With r2SCAN+rVV10, we obtain for SnNb2O5 (P2/c) (remark: the magnetic order is undecided) a magnetic moment of 0.00 μB per atom.

With r2SCAN+rVV10, we obtain for NdPd₃H₄ (No. 113) a density of 9.02 g/cm³, an energy above competing phases of 10 meV/atom and a states at Fermi level of 0.02 per eV per atom.

Calculations on Mn₂SiN (No. 194) with DFT (r2SCAN) yield a largest atomic moment of 2.92 μB, a magnetisation of 0.00 T, a size of the spin polarisation at Fermi level of 0.00 % and a lead of parallel spins over the best other order of -181 meV per magnetic atom.

Calculations on the (100) surface of MgAl₂O₄ spinel (No. 227) with DFT (r2SCAN) yield an ionization energy of 6.52 eV.

With DFT (r2SCAN), we obtain for FeInO₃ (No. 155) a volume of 11.4 Å³ per atom. As measured, FeInO3 (P63/mmc) has a volume of 11.67 Å³/atom (296 K, diffraction).

Calculations on Sr₂Ge₃ (No. 12) with DFT (r2SCAN) yield a magnetic moment of 0.00 μB per atom.

With hybrid DFT (HSE06), we obtain for Cu₂CdSnTe₃Se (No. 8) a calculated band gap of 0.65 eV.

Calculations on orthorhombic ErCoO₃ with hybrid DFT (HSE06) (remark: 4f levels left out) yield a calculated band gap of 3.22 eV.

With DFT (r2SCAN), we obtain for Zr₂CuSi (No. 109) a volume of 17.9 Å³ per atom.

Calculations on BaTi₃Ga₅ (No. 123) with DFT (r2SCAN) (remark: the magnetic order is undecided) yield a magnetic moment of 0.17 μB per atom.

With DFT (r2SCAN), we obtain for CaRu₂O₅ (No. 14) a magnetic moment of 0.19 μB per atom.

With DFT (r2SCAN), we obtain for Sr₂Cu₂IrO₅ (No. 64) a largest atomic moment of 0.64 μB, a magnetisation of 0.04 T, a size of the spin polarisation at Fermi level of 41 % and a lead of parallel spins over the best other order of -25 meV per magnetic atom.

Calculations on ZrNbMn4 (F-43m) with DFT-PBEsol yield a largest atomic moment of 0.75 μB, a magnetisation of 0.41 T, a size of the spin polarisation at Fermi level of 12 % and a lead of parallel spins over the best other order of 14 meV per magnetic atom.

With r2SCAN+rVV10, we obtain for CdSnSb₂ (No. 156) a shear modulus of 13 GPa and a Young's modulus of 35 GPa.

Calculations on Ca₂NiAg (No. 10) with DFT (r2SCAN) (remark: the magnetic order is undecided) yield a magnetic moment of 0.04 μB per atom.

Calculations on CoPd₂Zn₃ (No. 123) with DFT-PBEsol yield a formation energy of -0.38 eV per atom.

With DFT (r2SCAN), we obtain for BeB2O4 (I-4) a density of 3.25 g/cm³, an energy above competing phases of 62 meV/atom and a cohesive energy of 6.58 eV/atom.

Calculations on Au₄Bi₂S (No. 12) with r2SCAN+rVV10 yield a volume of 22.7 Å³ per atom.

With DFT (r2SCAN), we obtain for LaCu5Si (P3) a formation energy of -0.26 eV per atom.

Calculations on TmScS₃ (No. 161) with DFT (r2SCAN) yield a volume of 22.6 Å³ per atom.

Calculations on MoRe₇Fe₄ (No. 160) with DFT (r2SCAN) yield a calculated band gap of 0.00 eV.

With diffusion Monte Carlo on cohesion (with LDA's fixed nodes), we obtain for graphane (CH) (No. 164) a cohesive energy by diffusion Monte Carlo of 5.15 eV per atom.

Calculations on Li₄MnSi₂O₇ (No. 9) with hybrid DFT (HSE06) yield a volume of 10.3 Å³ per atom.

With r2SCAN+U, we obtain for Fe₂O(SO₄)₂·8H₂O (No. 2) a bulk modulus of 15 GPa.